DFT results

- YScGe2 in No. 59: r2SCAN meta-GGA atomic volume 20.9 Å³ per atom
- Sm3Y2Pd2Sb in No. 42: r2SCAN meta-GGA D_calc 7.55 g/cm3, formation energy ΔEcp relative to the most competing phases 26 meV atom⁻¹, density of states at the Fermi level 0.91 per eV per atom
- Bi2NF3 in P-4m2: HSE06 hybrid DFT computed Eg^dir 3.32 eV
- Cr2TcRu3Ge2 in No. 47: DFT (PBEsol) formation energy -0.18 eV per atom
- tetraberyllium boride (Be4B) in No. 129, H at an interstitial site (H_i): r2SCAN meta-GGA H binding energy (one added atom) -1.09 eV, ΔV on adding one H atom 2.3 Å^3, change in total magnetic moment of the cell on adding one H atom 0.00 μ_B
- CsPt5GaP2 in No. 123: r2SCAN+rVV10 D_calc 12.07 g/cm3, formation energy ΔEcp relative to the most competing phases -79 meV atom⁻¹, cohesive energy (E_coh) 5.25 eV per atom, density of states at the Fermi level 0.15 per eV per atom
- zircon-type scandium orthophosphate: r2SCAN meta-GGA self-trapping energy EST of a hole 0.40 eV, ε_STH − ε_VBM 1.38 eV
- PtGa in No. 198, compare: structure: DFT (PBEsol) V_PBEsol 14.73 Å³ per atom, formation energy calculated with the PBEsol functional -0.664 eV per atom [measured: formation enthalpy = -115 kJ/mol, or -0.594 eV per atom (give or take 0.024, by direct synthesis calorimetry)]
- KRh2As2 in No. 139: r2SCAN+rVV10 atomic volume 20.9 Å³ per atom
- PbAlF7 in No. 74: HSE06 hybrid DFT computed band gap 5.47 eV
- NiAs-type VS in P63/mmc, no spin: r2SCAN+rVV10 formation energy -1.05 eV per atom [measured: VS (B8, P63/mmc): formation enthalpy = -188 kJ/mol, or -0.974 eV/atom (298 K)]
- ThRu2Si2 in I4/mmm, (001) surface: RPBE dissociative adsorption barrier of gas-phase N2 (RPBE) 1.47 eV, dissociation barrier of adsorbed N2 (RPBE) 1.62 eV, DFT-RPBE transition state energy for dissociative chemisorption of N2 1.47 eV, adsorption energy of intact N2 (RPBE) -0.15 eV, RPBE dissociative adsorption energy of N2 (adjacent fragments) 0.02 eV
- CdGa2S4 in I-4: HSE06+D3 atomic volume 21.8 Å³ per atom [measured: volume = 22.37 Å³/atom (diffraction)]
- HfIrSi in No. 62: r2SCAN meta-GGA atomic volume 15.7 Å³ per atom
- calcium gallate (CaGa2O4) in No. 11: r2SCAN meta-GGA D_calc 4.92 g/cm3, formation energy ΔEcp relative to the most competing phases 19 meV atom⁻¹, cohesive energy (E_coh) 5.17 eV per atom
- La2NiSb4 in No. 115: r2SCAN meta-GGA D_calc 7.05 g/cm3, cohesive energy (E_coh) 4.18 eV per atom, density of states at the Fermi level 0.505 per eV per atom
- Zn2ScO2N in No. 164: HSE06+D3 atomic volume 11.5 Å³ per atom
- half-Heusler YNiBi: r2SCAN+rVV10 D_calc 8.95 g/cm3, formation energy ΔEcp relative to the most competing phases -6 meV atom⁻¹, cohesive energy (E_coh) 4.70 eV per atom
- Zr4NbTe4 in No. 87: r2SCAN meta-GGA magnetic moment per atom 0.00 Bohr magnetons per atom
- SrTiRh in No. 129: r2SCAN meta-GGA D_calc 5.00 g/cm3, cohesive energy (E_coh) 4.43 eV per atom, density of states at the Fermi level 0.989 per eV per atom
- Li4OI2 in I4/mmm: r2SCAN meta-GGA magnetic moment per atom 0.00 Bohr magnetons per atom
- tetragonal yttrium oxychloride: HSE06 hybrid DFT computed Eg^dir 6.49 eV
- AgCd4 in No. 164: r2SCAN+rVV10 atomic volume 20.1 Å³ per atom
- barium bromochloride (BaBrCl) in No. 129: r2SCAN+U, at the ground state's structure estimated depth of the Eu²⁺ 5d level below the conduction band minimum 1.29 eV